Crystal & Space group & Case & Method & Remark & Result & measured \\
\hline
CaGaSiH & P3m1, trigonal & -3% (0001) biaxial strain & r2SCAN meta-GGA & - & volume 16.4 Å³ per atom & unstrained CaGaSiH (P3m1): volume = 17.26 Å³/atom (diffraction) \\
Y3AgIr2 & P-3m1, trigonal & - & PET-OMAD-S (machine-learned potential) & - & volume 20.3 Å³ per atom & - \\
rock-salt ZrN & Fm-3m, cubic & under +1.5% shear between [110] and [001] & r2SCAN meta-GGA & - & density of states within about 0.2 eV of the Fermi level 0.326 states/eV per atom; mean Fermi velocity 10.32 10⁵ m/s; Drude plasma energy (mean over directions) 8.863 eV; resistivity times mean free path, ρλ (mean over directions) 6.705 10⁻¹⁶ Ω m²; energy relative to the unstrained cell 1.171 meV/atom; shear stress 2.016 GPa & ZrN (Fm-3m): plasma energy = 7.66 eV (film, 295 K, Drude-Lorentz fit to published optical spectra) \\
BeZnS2 & P3m1, trigonal & ε_[0001] = +1%, uniaxial & DFT (PBEsol) & - & lattice constant a 3.586 Å; lattice constant c 6.014 Å; density 3.435 g/cm³; mean distance to the nearest neighbour 2.161 Å; shortest distance from Zn to its first shell of neighbours 2.274 Å; longest distance from Zn to its first shell of neighbours 2.313 Å & - \\
AlB2-type YB2 & P6/mmm, hexagonal & -1.2% (0001) biaxial strain & r2SCAN meta-GGA & - & resistivity at 300 K 13.7 μΩ cm & unstrained YB2 (P6/mmm): resistivity = 39 μΩ cm (298 K) \\
SnSi3 & P3m1 & -1.6% biaxial strain in the (0001) plane & r2SCAN meta-GGA & - & energy relative to the unstrained cell 7.167 meV/atom; mean in-plane stress, positive in tension -3.123 GPa & - \\
ordered Ga0.5Al0.5P & P-4m2, tetragonal & - & GFN1-xTB (tight binding) & - & volume 21.9 Å³ per atom & - \\
cristobalite-type BPO4 & - & biaxially strained by +3% in the (100) plane, cell otherwise fixed & PBEsol+D3 & - & mean electron mass 1.23 electron masses & - \\
beta-Li3N & - & ε_[1-100] = -1.5%, uniaxial & DFT (PBEsol) & - & lattice constant a 3.489 Å; lattice constant c 6.274 Å; density 1.731 g/cm³; mean distance to the nearest neighbour 2.031 Å; shortest distance from N to its first shell of neighbours 2.010 Å; longest distance from N to its first shell of neighbours 2.319 Å & unstrained Li3N (P63/mmc): a = 3.562, c = 6.336 Å (293 K, powder X-ray diffraction); unstrained Li3N (phase not stated): density = 1.27 g/cm³ (hexagonal) \\
antifluorite Li2Se & Fm-3m & at 6 GPa & DFT (PBEsol) & without LO-TO splitting & top optical phonon 416 cm⁻¹ & - \\
CdAlInSe4 & I-4, tetragonal & - & DFT-LDA & - & volume 25.4 Å³ per atom & - \\
ScAl2N3 & I-4m2, tetragonal & - & DFT-LDA & doubtful & hole mass (harmonic mean over directions) 1.742 m_e & - \\
KBiS2 & R-3m & - & HSE06@PBE & - & calculated band gap 2.14 eV & band gap = 1.55 eV (powder, diffuse reflectance) \\
ordered Si0.5Sn0.5 & P-6m2, hexagonal & -1.6% (0001) biaxial strain & DFT (PBEsol) & - & volume 26.2 Å³ per atom & - \\
cubic AlAs & - & - & DFT (PBE) & - & volume 23.5 Å³ per atom & volume = 22.67 Å³/atom (diffraction) \\
Hf & P6/mmm, hexagonal & - & DFT (PBEsol) & - & bulk modulus 115 GPa & Hf (P63/mmc): bulk modulus = 108.5 GPa (polycrystal average from elastic constants) \\